According to rev-vdW-DF2, ThBiTe in P4/nmm has a volume of 31.1 Å^3/atom. At the DFT-r2SCAN level, NaZnAs in P4/nmm shows a volume of 20.2 Å^3/atom. At the r2SCAN+rVV10 level, In3I2Br in P-3m1 shows a volume of 38.7 Å^3/atom. At the DFT-r2SCAN level, Rb2Ca2W3O12 in P213 shows a volume of 20.3 Å^3/atom. According to DFT-r2SCAN, RaTiN2 in P4/nmm has a volume of 16.9 Å^3/atom. According to DFT-r2SCAN, RbAsO2 in I-4 has a volume of 21.1 Å^3/atom. As measured, RbAsO2 (Pbcm) has a volume of 19.13 Å³/atom (diffraction). According to DFT-r2SCAN, Ni12Zr2P7 in P-6 has a volume of 11.8 Å^3/atom. Experimentally, it has a volume of 11.93 Å³/atom (diffraction). At the DFT-r2SCAN level, Mo4SiP in P4/mcc shows a volume of 14.2 Å^3/atom. At the DFT-r2SCAN level, LiAs3O4Cl2 in P1 shows a volume of 16.6 Å^3/atom. According to DFT-PBE, Al8W2Ti in C2/m has a volume of 15.4 Å^3/atom. At the DFT-r2SCAN level, Zn4P2Se in I-4m2 shows a volume of 19.3 Å^3/atom. At the DFT-r2SCAN level, TiSrLi2O4 in I-42m shows a volume of 12.0 Å^3/atom. At the r2SCAN+rVV10 level, Hf2SiAsTe2 in P-4m2 shows a volume of 22.9 Å^3/atom. At the DFT-r2SCAN level, Ag5CaP in I4/mmm shows a volume of 18.7 Å^3/atom. According to r2SCAN+rVV10, TiNi2Te2 in R-3m has a volume of 20.0 Å^3/atom. According to r2SCAN+D3, LiNH2 in Pnma has a volume of 8.2 Å^3/atom. Experimentally, LiNH2 (I-4) has a volume of 8.15 Å³/atom (diffraction).